| crystal | symmetry | case | functional | remark | result | expt. |
|---|---|---|---|---|---|---|
| TiMoN2 | P63/mmc | W substituting for Mo, 1 in 8 | DFT-PBEsol | - | average DOS within approximately ±0.4 eV of the Fermi level 0.395 states/eV per atom | - |
| trigonal UCu2P2 | P-3m1, No. 164 | - | hybrid DFT (HSE06) | - | average DOS within approximately ±0.2 eV of the Fermi level 0.122 states/eV per atom; spin polarization near the Fermi level 99.10 %; highest spin moment of any atom 1.817 Bohr magnetons | ordered moment 2 μB (for U) |
| V2Pd2C | R-3m | neutral Pd vacancy, 35-atom cell | r2SCAN+SOC | - | average DOS within approximately ±0.4 eV of the Fermi level 0.867 states/eV per atom | - |
| orthorhombic UBC (uranium borocarbide) | Cmcm, No. 63 | - | DFT-PBEsol | - | formation enthalpy -0.45 eV atom⁻¹ | - |
| (110)-oriented orthorhombic ordered CoNiGe0.5Si1.5 surface | Fmm2, No. 42 | thickness t = 6.6 Å | HISS | - | magnetization M 0.30 Bohr magnetons per atom | - |
| SnTaNbO6 | Cm | neutral O vacancy (site 5 of 6), 27-atom cell, from the pure elements | MACE-MPA-0 (machine-learned potential) | - | E_form 5.98 eV | - |
| cubic VNi2Ga | Fm-3m, No. 225 | - | PBEsol+DMFT | - | long-time d-shell moment in the paramagnet (maximum over sites) 0.411 Bohr magnetons; max. instantaneous d moment 1.928 Bohr magnetons; m*/m_band 1.450 | - |
| (100)-oriented tetragonal Cs2IrClBr5 surface | I4mm, No. 107 | thickness t = 7.4 Å | DFT (LDA) | doubtful: it includes the strain energy of another functional's geometry | surface energy γ 0.18 J/m² | - |